Computed values

DFT-r2SCAN run on Ta3AlC2 MAX phase, Bi substituting for Al, 1 in 8 finished: lattice constant a = 3.100 Å, lattice constant c = 19.27 Å, mean distance from the doped site to its 12 nearest neighbours = 3.011 Å, change in volume per atom = 1.200 %
DFT-r2SCAN run on Ta5WC6 (space group C2/m) finished: lattice constant a = 10.43 Å, lattice constant b = 3.147 Å, lattice constant c = 8.873 Å
r2SCAN+rVV10 run on Pb2GeBr6 (space group P-31m), Sb substituting for Pb, 1 in 6 finished: lattice constant a = 7.443 Å, lattice constant c = 6.225 Å, change in volume per atom = -0.283 %
DFT-r2SCAN run on ScAg2CoF7 (space group Imma), Ca substituting for Sc, 1 in 4 (remark: not the ground state) finished: lattice constant a = 7.483 Å, lattice constant b = 10.69 Å, lattice constant c = 7.735 Å, mean distance from the doped site to its 6 nearest neighbours = 2.248 Å
DFT-r2SCAN run on NiY2As2 (space group P63/mmc) finished: lattice constant a = 4.079 Å, lattice constant c = 14.32 Å, density = 6.218 g/cm³, mean distance to the nearest neighbour = 2.678 Å, shortest distance between two atoms = 2.355 Å
DFT-r2SCAN run on In2Ga3N5 (space group I-4m2) finished: lattice constant a = 3.307 Å, lattice constant c = 23.68 Å
DFT-HSE06 run on ZnGeO3 ilmenite finished: lattice constant a = 4.962 Å, lattice constant c = 13.90 Å; vs measured: a = 4.957, c = 13.86 Å (ilmenite type, high-pressure phase)
DFT-PBEsol run on Fr2Te3 (space group Cc), Bi replacing Te (BiTe) (5-fold site), 1 in 18 finished: lattice constant a = 8.400 Å, lattice constant b = 12.49 Å, lattice constant c = 8.443 Å, mean distance from the doped site to its 2 nearest neighbours = 2.918 Å, change in volume per atom = 0.636 %
r2SCAN+rVV10 run on MnPS3 (space group C2/m) finished: lattice constant a = 6.024 Å, lattice constant b = 10.44 Å, lattice constant c = 6.769 Å; vs measured: a = 6.077, b = 10.524, c = 6.796 Å (on the paper's own axes)
DFT-r2SCAN run on NiMg2O4 (space group Imma), Cu replacing Ni (CuNi), 1 in 4 finished: lattice constant a = 5.836 Å, lattice constant b = 5.828 Å, lattice constant c = 8.316 Å, mean distance from the doped site to its 6 nearest neighbours = 1.950 Å, change in volume per atom = 0.784 %
DFT-r2SCAN run on YMg5 (space group P4/mmm) finished: lattice constant a = 3.525 Å, lattice constant c = 11.64 Å, density = 2.415 g/cm³, mean distance to the nearest neighbour = 3.111 Å, shortest distance between two atoms = 3.059 Å
DFT-r2SCAN run on ZrMoO4 (space group I41/amd) finished: lattice constant a = 5.011 Å, lattice constant c = 10.02 Å